Simulation summary

orthorhombic Co2MnNiB2 [Fmm2]; r2SCAN; volume: 9.0 Å³ per atom
orthorhombic Fe2SnPb [Imm2]; SevenNet-l3i5 (machine-learned potential); shear modulus (Hill average): 35.92 GPa; Young's modulus (Hill average): 94.29 GPa; highest zone-centre vibration of the computed cell: 227.2 cm⁻¹; energy of mixing from FeSn and FePb in the P6/mmm structure: -15.83 meV/atom; Poisson's ratio (Hill average): 0.312; longitudinal speed of sound in a polycrystal: 3.749 km/s
Cu2ZnSnS4 [I-42m], +1.5% uniaxial strain along [100]; N12; lowest optical phonon at the zone centre (negative if imaginary): 77.80 cm⁻¹
tetragonal K4GaBr5 [I4]; HSE06+BSE; binding energy of the lowest direct exciton: 1.318 eV; energy of the lowest bright exciton: 3.031 eV; refractive index at 589 nm with excitons: 1.994
HgPbCl6 [R-3]; PBEsol; shear modulus (Hill average): 6.55 GPa; Young's modulus (Hill average): 17.61 GPa; elastic constant C11: 24.29 GPa; elastic constant C12: 11.63 GPa; elastic constant C13: 15.99 GPa
TaMoIr10 [C2/m]; HSE06; volume: 14.3 Å³ per atom
tetragonal Cs2TaOI4Br [I4mm]; WC; formation energy: -1.75 eV per atom
BaSrZnAg [F-43m]; HSE06 (remark: without LO-TO splitting); highest zone-center phonon: 103 cm⁻¹
C40 niobium disilicide [P6_422]; PBEsol; volume: 14.4 Å³ per atom; vs lab value: volume 14.60 Å³/atom (diffraction)
orthorhombic Mg3HgS4 [Cmmm]; PBEsol; volume: 18.3 Å³ per atom
trigonal Ca2HgZn3O6 [P3m1]; r2SCAN; formation energy: -1.76 eV per atom
orthorhombic La2Y2O4TeSe [Amm2]; r2SCAN; lowest optical phonon at the zone centre (negative if imaginary): 58.82 cm⁻¹; mean electronic relative permittivity: 5.912; long-wavelength refractive index (mean over directions): 2.431
Au5AgSi [P4/mmm]; r2SCAN; phonon-limited resistivity at 300 K: 9.4 μΩ cm
orthorhombic HfTiPt2W2 [Imm2]; HSE03; lowest optical phonon at the zone centre (negative if imaginary): 19.99 cm⁻¹
monoclinic MgCu2SiO3Se [Cm]; r2SCAN; density: 4.425 g/cm³; mean distance to the nearest neighbour: 1.841 Å; lattice constant a: 6.689 Å; lattice constant b: 6.621 Å; lattice constant c: 5.739 Å; β of the conventional cell: 115.2 °
Ag3Au5 [Amm2]; r2SCAN; density of states within about 0.2 eV of the Fermi level: 0.282 states/eV per atom